HSE06 gives a (110) film of MnZnS2 (about 7 Å thick ({100} on the underlying cubic axes)) a calculated band gap E_g of 0.00 eV.
PBE gives Cu2SeSO8 (space group Amm2) a calculated band gap E_g of 0.50 eV.
r2SCAN predicts that the cubic strontium difluoride (110) surface (space group Fm-3m) (12.2 Å thick layer) has a calculated band gap E_g of 6.34 eV.
LDA+U gives WMoO6 (space group Pmm2) (remark: doubtful: the gap is so narrow that the bands may be crossed or inverted) a calculated band gap E_g of 0.03 eV.
Experimentally, bulk Li2GeO3 (Cmc21) has an optical gap of 6.0 eV. PBEsol predicts that the (100) surface of Li2GeO3 (space group Cmc21) (4.8 Å film) has a calculated band gap E_g of 3.80 eV.
PBEsol gives the Si3GeC2 (010) surface (space group Cc) (5.0 Å thick layer) a calculated band gap E_g of 0.00 eV.
PBEsol predicts that KAlTe2 (space group I4/mcm) has a calculated band gap E_g of 1.61 eV.
r2SCAN predicts that a slab model of the (11-20) surface of GaAlN2 (≈8 Å thick, Ga → B substitution at the outermost Ga sites) has a calculated band gap E_g of 2.54 eV.
PBE0@PBE predicts that GeSnSi2O8 (space group Immm) has a calculated band gap E_g of 4.76 eV.
HSE06@PBE predicts that BaCa2As2 (space group Cmc21) has a calculated band gap E_g of 1.35 eV.
When bulk Bi (R-3m) is measured, the smallest direct gap is 0.01 eV (semimetal, gap at L point, approximate). PBE predicts that the (11-20) surface of rhombohedral Bi (space group R-3m) (6.9 Å film) has a calculated band gap E_g of 0.18 eV.
HSE06@PBE gives MgZnGeO4 (space group C2/m) a calculated band gap E_g of 4.24 eV.